Computed values

PET-OMat-S (machine-learned potential) gives TiRh8 (space group I4/mmm) a compression modulus of 231 GPa. TASK predicts that CsAgS3 (space group C2/c) (remark: doubtful) has a harmonic mean of the directional hole effective masses of 3.594 m0. DFT-r2SCAN gives MgZrN2(110) surface (space group I41/amd) (7.9 Å slab) an electron affinity (EA) of 2.75 eV. DFT-r2SCAN predicts that CrFeIr6 (space group Pmma) (remark: not the ground state) has a V/N of 13.8 Å³ per atom. DFT-PBEsol gives MgAlInSnO6 (space group R3) a Debye temperature ΘD from the average sound velocity of 571.6 K. HSE12s gives the (11-20) surface of cadmium(II) sulfide (CdS) (space group R3m) (6.2 Å slab) a calculated min. direct gap of 2.965 eV. Experimentally, bulk CdS (P63mc) has a band gap of 2.4 eV (295 K). r²SCAN+rVV10 predicts that Fe substituting for Sb (site 2 of 3) in hexagonal Sb2Te (space group P-3m1) (1 in 24) (remark: doubtful) has a substitution energy of 0.36 eV. r²SCANh predicts that a Na substitutional on Ag (site 2 of 2) in Ag2ZnSiO4 (space group Pc) (1 out of 8) has a calculated widest DOS gap near the Fermi level EF of 2.078 eV and a calculated gap between the highest occupied and lowest unoccupied levels of 2.078 eV. DFT-r2SCAN gives Ta10Nb(001) surface (space group C2/m) (14.2 Å slab) a mean nearest-neighbour distance of 2.786 angstrom, a film thickness (nucleus to nucleus) of 13.23 angstrom and a minimum nearest-neighbour distance of 2.699 angstrom. vdW-DF-cx predicts that cubic potassium metaniobate has a V/N of 13.1 Å³ per atom. In experiments on KNbO3 (P4mm), the volume is 12.98 Å³/atom (diffraction). DFT-r2SCAN predicts that a Te substitutional on Zn (6-fold site) in tetragonal dizinc titanate (1 out of 8) has a net spin magnetization integrated over the cell of 2 Bohr magnetons and a largest atomic spin magnetic moment of 0.673 Bohr magnetons. r²SCAN+rVV10 gives a neutral Sb interstitial in B6P2AsSb3 (space group P3m1) (relative to the pure elements, supercell of 48 atoms) an E_form of 7.28 eV. SevenNet-l3i5 (machine-learned potential) gives a Ge substitutional on Al in Ga2AlAsSb2 (space group Cm) (1 out of 6) a substitution energy of 0.93 eV. DFT-r2SCAN gives a neutral Cu-on-Al antisite in PdCuAl2 (space group P4/mmm) (32-atom cell) an average displacement of first-nearest-neighbor atoms away from the defect site of 0.026 angstrom and a greatest distance moved by any host atom of 0.073 angstrom. DFT-PBEsol predicts that TiRu5Si4 (space group P4/mmm) has a DOS near EF (about ±0.2 eV) of 0.233 states/eV per atom, an arithmetic mean of the Voigt and Reuss shear moduli of 113.1 GPa, a VRH Young's modulus of 297.4 GPa, an elastic tensor component C11 of 487.5 GPa, an elastic tensor component C12 of 139.7 GPa and an elastic tensor component C13 of 169.8 GPa. DFT-PBEsol predicts that Ta3Nb2C5 (space group Immm) has a V/N of 11.0 Å³ per atom.